Simulation summary

With GGA-PBEsol, we obtain for Nb6MgO16 [Cm] a calculated band gap of 2.3 eV.
Calculations on Cr3Cs2Te4 [C2/c] with HSE yield a calculated band gap of 1.6 eV.
With HSE, we obtain for NbYBa2O6 [I4/m] a calculated band gap of 4.6 eV. Measurements on NbYBa2O6 (Fm-3m) find a band gap of 3.8 eV (powder, diffuse reflectance).
With HSE, we obtain for HgBr2 [I4/mmm] a calculated band gap of 3.0 eV. In experiments on HgBr2 (Cmc21), the band gap is 3.5 eV.
With an optimally tuned hybrid with spin-orbit coupling, we obtain for ordered Ga0.75Al0.25N [Pmn21] a calculated band gap of 4.2 eV. Measurements on Ga0.75Al0.25N (alloy) find an optical gap of 4.2 eV (film, nanostructure, 10 K, approximate absorption edge, waveguide layer in GaN quantum dot heterostructure, photoluminescence excitation).
Calculations on MoNS [R-3m] with r²SCAN+rVV10 yield a calculated band gap of 1.6 eV.
With r²SCANh, we obtain for ordered Sn0.75Ge0.25S [R3] a calculated band gap of 2.0 eV. Measurements on Sn0.75Ge0.25S (Pnma) find a band gap of 1.27 eV (nanostructure, diffuse reflectance).
With r²SCAN, we obtain for Mn5Li3Te8 [P-4m2] a calculated band gap of 0.0 eV.